DFT results

Compound; Space group; System; Theory; Remark; Result; measured
AuBiPd2Sn; P3m1; -; DFT (r2SCAN); -; average DOS within approximately ±0.2 eV of the Fermi level 0.451 states/eV per atom; -
Al3B4N7; R3m; uniaxial strain ε = +0.5% along [11-20]; DFT-PBEsol; doubtful; electron effective mass m* 0.42 mₑ; -
ordered inverse spinel O4TiZn2; -; +1.5% (001) biaxial strain; rigid-ion Morse (force field); -; V/N 10.8 Å³/atom; unstrained O4TiZn2 (P4322): volume = 10.81 Å³/atom (diffraction)
Au5Mn; Pmmn; -1.2% (100) biaxial strain; DFT-PBEsol; -; calculated energy band gap 0.00 eV; -